tetragonal Ca2BeOsN4 in I-4, spin-unpolarized / r2SCAN+rVV10 / E_form: -0.66 eV/atom
orthorhombic Hf2VO6 in Fdd2 / PBE / theoretical density: 7.00 g/cc / ΔE vs. competing phases: 93 meV atom⁻¹ / E_coh: 7.11 eV/atom / N(E_F): 0.20 per eV per atom
orthorhombic ordered Mg0.25Zn0.75Se in Pmn21 / an optimally tuned hybrid with spin-orbit coupling / computed band gap: 3.29 eV
trigonal Li2TiS2 in P-3m1 / r2SCAN (remark: the magnetic order is undecided) / magnetic moment: 0.00 μ_B/atom
hexagonal ordered Ga0.5Al0.5Te in P-6m2 / r2SCAN+D4 / mean atomic volume: 31.1 Å³ per atom
orthorhombic CeLuPaO6 in Cmcm / r2SCAN+U / modulus of elasticity in tension: 229 GPa
MnCrO3(OH) in Pm / r2SCAN+U / E_form: -1.87 eV/atom
orthorhombic Eu4PdPt3 in Pmm2 / r2SCAN / magnetic moment: 3.45 μ_B/atom
rhombohedral Gd2CS in R-3m / PBE / mean atomic volume: 19.8 Å³ per atom
tetragonal SrCu2As2 in I4/mmm / PBE / magnetic moment: 0.00 μ_B/atom
tetragonal LiCd2AlS4 in I-4 / HSEsol / E_form: -1.09 eV/atom
rhombohedral LiAl2NbO6 in R3 / G0W0@r2SCAN, before the exciton / computed G0W0 band gap without excitonic effects: 6.08 eV
trigonal Na2Pd3H9 in P-3m1 / r2SCAN / mean atomic volume: 9.2 Å³ per atom
trigonal AgBiSe2 in P-3m1 / r2SCAN+rVV10 / bulk modulus: 65 GPa
rhombohedral Pb2FeOsO6 in R3 / r2SCAN+rVV10 / theoretical density: 10.18 g/cc / E_coh: 5.05 eV/atom
rhombohedral Na3BS3 in R-3c / PBE / bulk modulus: 28 GPa
trigonal GdGaCl in P-3m1 / r2SCAN+rVV10 / theoretical density: 5.96 g/cc / ΔE vs. competing phases: -2 meV atom⁻¹ / E_coh: 4.49 eV/atom / N(E_F): 0.08 per eV per atom
orthorhombic Li5Mg2Bi3 in Imm2 / HSE06 / magnetic moment: 0.00 μ_B/atom
chalcopyrite ZnSnP2 in I-42d / PBE / mean atomic volume: 23.2 Å³ per atom
Mn2Pd4AlSb in P4/mmm / r2SCAN / mean atomic volume: 15.6 Å³ per atom
tetragonal Ni2BeSi2 in I4/mmm / r2SCAN / E_form: -0.23 eV/atom
cubic Ba2CdReO6 in Fm-3m / r2SCAN / computed band gap: 0.21 eV
Li2WO4-IV / PBEsol / mean atomic volume: 10.0 Å³ per atom; vs expt.: volume = 10.36 Å³/atom (diffraction)
Ca5Sb3 in Pnma / r2SCAN+rVV10 / mean atomic volume: 30.7 Å³ per atom; vs expt.: Ca5Sb3 (P63/mcm): volume = 31.02 Å³/atom (diffraction)